First-principles data

When zinc-blende BP (space group F-43m) is calculated with AFQMC on cohesion (with the RPA's size correction), the AFQMC cohesive energy is 5.26 eV per atom and the correlation share of E$_{coh}$ is 35 %. Experiment gives it a cohesive energy of 5.04 eV per atom (heats of formation). When Co$_{2}$B (space group I4/mcm) is calculated with DFT (r2SCAN), the maximum local moment m$_{max}$ is 1.43 Bohr magnetons, the magnitude of the spin polarization at the Fermi level is 47 % and the energy gain of the FM state over the most stable alternative spin configuration is 46 meV per magnetic atom. Measurements on it find an ordered moment of 0.76 μB (tetragonal I4/mcm, for Co, magnetization). We ran hybrid DFT (HSE06) on TlIO$_{3}$ (space group R3m) and found that its calculated smallest direct band-gap energy E$_{g}$,dir is 3.80 eV. When CaO$_{2}$H$_{2}$ (space group Pmn2$_{1}$) is calculated with DFT (PBE), the net magnetic moment μ is 0.00 μB/atom.